Calculations on Ga2Se3 (R-3c) with TM yield a mean atomic volume of 21.3 Å³/atom. In the lab, Ga2Se3 (Cc) shows a volume of 24.56 Å³/atom (diffraction).
With HSE06 hybrid DFT, we obtain for Cu₃SbS₄ (P4̄3m, cubic) (uniaxial strain ε = +2.4% along [111]) a mean atomic volume of 19.9 Å³/atom. Experimentally, unstrained Cu3SbS4 (I-42m) has a volume of 19.55 Å³/atom (diffraction).
Calculations on CuTiF₆ (copper titanium fluoride) (Fm3̄m, cubic) with r2SCAN meta-GGA yield a mean atomic volume of 14.4 Å³/atom.
With DFT (PBEsol), we obtain for LuTaO4 (P2/c) (+2.4% uniaxial strain along [010]) a mean atomic volume of 11.9 Å³/atom. Experimentally, unstrained LuTaO4 (P2/c) has a volume of 11.92 Å³/atom (diffraction).
With DFT (PBEsol), we obtain for Ba₃CaSe₄ (barium calcium selenide) (P4/mmm, tetragonal) (-4.5% strain along [110], no Poisson relaxation) a calculated band-gap energy of 1.51 eV.
With HSE06 hybrid DFT, we obtain for the Sc-Ru-Co-In compound ScRuCoIn (F4̄3m, cubic) a mean atomic volume of 15.6 Å³/atom.
Calculations on Cd₅Hg₃S₅Se₃ (P3m1, trigonal) (using the Hg₃Zn₅S₅Se₃ cell parameters) with r2SCAN meta-GGA yield a calculated min. direct gap of 0.474 eV.
With rSCAN, we obtain for YTiO (yttrium titanium oxide) (P4/nmm, tetragonal) a mean density of states in a window of roughly ±0.2 eV centred on E_F of 0.888 states/eV per atom.
With SevenNet-0 (machine-learned potential), we obtain for C15b Ni₅Zr a heat of formation of -0.33 eV per atom. When Ni5Zr (F-43m) is measured, the formation enthalpy is -210 kJ/mol, or -0.362 eV per atom.
With HSE06 hybrid DFT, we obtain for SrBa₂SeO₆ (Fm3̄m, cubic) a calculated band-gap energy of 4.72 eV.
Calculations on Pt2AuZn3 (P4/mmm) (at 4.5 GPa) with DFT (PBEsol) yield a mean density of states in a window of roughly ±0.2 eV centred on E_F of 0.259 states/eV per atom.
Calculations on RbKAuP (rubidium potassium gold phosphide) (Ama2, orthorhombic) with BEEF-vdW yield a heat of formation of -0.49 eV per atom.
With r2SCAN meta-GGA, we obtain for Nb₂PdSi₂ (niobium palladium silicide) (Immm, orthorhombic) (+1.5% strain along [100], no Poisson relaxation) a wavenumber of the lowest-lying optical phonon at the Brillouin zone centre (negative if imaginary) of 108.5 cm⁻¹.
With DFT (PBEsol), we obtain for HfMnCoGe (hafnium manganese cobalt germanide) (F4̄3m, cubic) (remark: doubtful: the gap is so narrow that the bands may be crossed or inverted) a calculated min. direct gap of 0.076 eV.
Calculations on Ga3AlSb3N (Pmm2) with DFT (PBEsol) yield a mean atomic volume of 22.7 Å³/atom.
With r2SCAN meta-GGA, we obtain for Be2SnSiAs4 (I-4) (-1.6% biaxial strain in the (110) plane) a wavenumber of the lowest-lying optical phonon at the Brillouin zone centre (negative if imaginary) of 98.71 cm⁻¹.